Simulation summary

Al2Ge in #140 by MACE-MPA-0 (machine-learned potential) => volume 18 Å³/atom
LaCa in #123 by r²SCAN+D4 (remark: doubtful: the cell and its end members may not have kept one structure) => energy of mixing from Ca and La in the Fm-3m structure 130.3 meV/atom
TiAl3-type Ga3Ta by DFT-PBEsol => density of states within about 0.2 eV of the Fermi level 0.194 states/eV per atom, shear modulus (Hill average) 87.07 GPa, Young's modulus (Hill average) 216.7 GPa, elastic constant C11 247.6 GPa, elastic constant C12 113.9 GPa, elastic constant C13 71.72 GPa
LaRuSi3 in I4mm by DFT-r2SCAN => volume 18 Å³/atom
MgBe2N2 in P-3m1, +0.5% uniaxial strain along [0001] by DFT-PBEsol => lowest optical phonon at the zone centre (negative if imaginary) 318.9 cm⁻¹, mean lattice thermal conductivity at 300 K 39.72 W/(m K), lattice thermal conductivity across the c axis at 300 K 46.06 W/(m K), lattice thermal conductivity along the c axis at 300 K 27.05 W/(m K), mean lattice thermal conductivity at 300 K with a single isotope of each element 41.63 W/(m K)
ordered Cd0.5Zn0.5Se in #115 by DFT-r2SCAN => theoretical band gap 1.3 eV [experimental value: Cd0.5Zn0.5Se (alloy, F-43m): band gap = 2.1 eV (experimental value quoted from Adachi's 2009 compilation)]
tetragonal barium peroxide in #139 by PET-OMAD-S (machine-learned potential) => elastic constant C44 28.65 GPa, Poisson's ratio (Hill average) 0.281, longitudinal speed of sound in a polycrystal 4.712 km/s, transverse speed of sound in a polycrystal 2.599 km/s, elastic Debye temperature 340.8 K
zinc-blende cadmium sulphide by DFT-HSE06 => theoretical smallest direct gap 1.880 eV [experimental value: band gap = 2.42 eV (sphalerite, 298 K)]
TiTaNb2 in P4mm, on the lattice of TiTaMo2 by DFT-PBEsol => mean distance to the nearest neighbour 2.743 Å, mean distance from the Nb site to its first shell of neighbours 2.860 Å
CsCl-type titanium aluminide by DFT-PBEsol => density 3.953 g/cm³, mean distance to the nearest neighbour 2.733 Å, lattice constant a 3.156 Å, mean distance from the Al site to its 8 nearest neighbours 2.733 Å [experimental value: TiAl (P4/mmm): density = 3.91 g/cm³]
KTO (KTaO3) in #221, (001)-plane biaxial strain: -1.2% by DFT-PBEsol => volume 12 Å³/atom [experimental value: unstrained KTaO3 (Pm-3m): volume = 12.69 Å³/atom (298 K, diffraction)]
zinc telluride (ZnTe), at 1.5 GPa by DFT-PBE => volume 29 Å³/atom [experimental value: ZnTe (F-43m) at ambient pressure: volume = 28.22 Å³/atom (diffraction)]